[DFT-PBEsol] MgAl (Pmmm, No. 47): ρ × λ parallel to the c axis = 7.944 10⁻¹⁶ Ω m²
[PBEsol+SOC] zinc blende AlAs: V/N = 22.9 Å3/atom [experiment: volume = 22.67 Å³/atom (diffraction)]
[DFT-HSE06] SrCu (R3̄m, No. 166), -3% uniaxial strain along [0001]: near-Fermi-level density of states (DOS, window half-width ≈ 0.2 eV) = 0.461 states/eV per atom, average Fermi velocity = 6.095 10⁵ m/s, E_strained − E_unstrained = 2.847 meV per atom, uniaxial stress σ (positive in tension) = -1.004 GPa
[PET-OMat-S (machine-learned potential)] Mg₂Rh₂P (P4/mbm, No. 127) (remark: doubtful: the cell is unstable against strain in DFT): c11 = 134.2 GPa, c12 = 187.2 GPa, c13 = 62.06 GPa, c33 = 146.1 GPa, c44 = 28.91 GPa
[PET-OMat-S (machine-learned potential)] YFe₂Ga₂C (P4/mmm, No. 123): V/N = 13.7 Å3/atom
[DFT-r2SCAN] wurtzite BeO (remark: doubtful: two programs disagree under PBEsol): mean linear thermal expansivity at 300 K = 4.565 ppm/K, Gruneisen gamma at 300 K = 0.977 [experiment: linear thermal expansion coefficient = 7.5 10⁻⁶/K (100% pure), Grüneisen parameter = 1.19 (298 K)]
[DFT-HSE06] TaNb₂N₃ (Cm, No. 8): computed band gap Eg = 0.00 eV
[DFT (LDA)] VO₂ (Fm3̄m, No. 225): V/N = 8.4 Å3/atom [experiment: VO2 (P21/c): volume = 9.84 Å³/atom (diffraction)]
[DFT-PBEsol] rhombohedral Al₄C₃, +3% uniaxial strain along [11-20]: E_strained − E_unstrained = 8.370 meV per atom, uniaxial stress σ (positive in tension) = 7.785 GPa
[DFT-HSE06] Sr₂Ca₂Bi₂S (I4/mmm, No. 139), -1.5% uniaxial strain along [001]: V/N = 33.6 Å3/atom
[DFT-r2SCAN] Hf₂GeSiO₈ (C2/m, No. 12): computed band gap Eg = 2.25 eV
[DFT-HSE06] CsLaPbF6 (P3): computed smallest valence-to-conduction band gap at the same k-point = 6.678 eV
[r2SCAN-L] wurtz-kesterite Ag₂ZnSiS₄: V/N = 21.0 Å3/atom
[DFT-r2SCAN] Sc₂Se₃ (Immm, No. 71), +0.5% uniaxial strain along [010]: longest Sc bond length in the first coordination shell = 2.720 Å, average lateral strain = -0.112 %
[DFT (LDA)] Cs2RuO2Cl4 (I4/mmm): E_form = -1.51 eV atom⁻¹
[DFT-PBEsol] Ga₂AlP₂As (Cm, No. 8), +1.6% uniaxial strain along [100] (remark: doubtful): low-frequency dielectric constant = 12.8